Simulation summary

When Br6 Mo1 Rb1 (space group C2/c, No. 15) is calculated with r2SCAN+U+rVV10, the V/N is 32.6 Å3/atom.
When K1 Mn2 O4 (space group P-1, No. 2) is calculated with r2SCAN+U, the V/N is 13.5 Å3/atom.
When KPu2O7 (space group Cmmm) is calculated with r2SCAN, the V/N is 16.5 Å3/atom.
When Cr1 O12 P4 (space group C2/c, No. 15) is calculated with r2SCAN+U, the V/N is 12.7 Å3/atom.
We ran r2SCAN+U+rVV10 on Co2 I8 Pu1 (space group P-1, No. 2) and found that its V/N is 39.1 Å3/atom.
When Cs3KHg2F8 (space group P-3m1) is calculated with r2SCAN, the V/N is 22.6 Å3/atom.
When Au1 Ga3 Mg3 Pd2 (space group P-62m, No. 189) is calculated with r2SCAN, the V/N is 16.8 Å3/atom.
We ran r2SCAN+rVV10 on Fr2RbCmCl6 (space group Fm-3m, No. 225) and found that its V/N is 37.6 Å3/atom.
We ran r2SCAN+rVV10 on Br10 O1 Ta2 Te4 (space group P-1, No. 2) and found that its V/N is 31.1 Å3/atom. As measured, Br10 O1 Ta2 Te4 (P-1) has a volume of 31.20 Å³/atom (diffraction).
When C2 Cs1 Rb1 (space group Pnma, No. 62) is calculated with r2SCAN, the V/N is 29.4 Å3/atom.
We ran r2SCAN+rVV10 on C14H9Cl3N2 (space group P-1, No. 2) and found that its V/N is 11.1 Å3/atom.
When Cd1 In2 Na3 O6 (space group C2/m, No. 12) is calculated with r2SCAN, the V/N is 12.5 Å3/atom.